DFT results

When LaAg2Si2 (I4/mmm) is measured, the volume is 19.63 Å³/atom (diffraction).
Q: What does PET-OMat-S (machine-learned potential) give for LaAg$_{2}$Si$_{2}$ (Fmmm)?
A: The volume is 19.9 Å³/atom.

Q: What does r²SCAN give for Nb$_{5}$Cr (Cmmm) ((010) in-plane biaxial strain of -1.2%)?
A: The volume is 16.9 Å³/atom.

Task: estimate the HSEsol result for YScGa (P4/nmm).
Answer: volume 23.6 Å³/atom

Task: estimate the r²SCAN result for Mo$_{3}$AlCN (P$\bar{3}$m1).
Answer: volume 12.1 Å³/atom

Q: What does r²SCAN give for AlSbO$_{3}$ (R3m)?
A: The volume is 11.3 Å³/atom.

Task: estimate the r²SCAN+SOC result for Ag$_{8}$Al (I4/mmm) ((110) in-plane biaxial strain of -1.5%).
Answer: volume 16.8 Å³/atom

Experiment gives RbNbO3 (P-1) a volume of 17.27 Å³/atom (diffraction).
Q: What does PBEsol give for rubidium niobate (R3m)?
A: The volume is 13.4 Å³/atom.

Q: What does r²SCAN give for Ca$_{2}$PdAu (Fm$\bar{3}$m)?
A: The volume is 22.7 Å³/atom.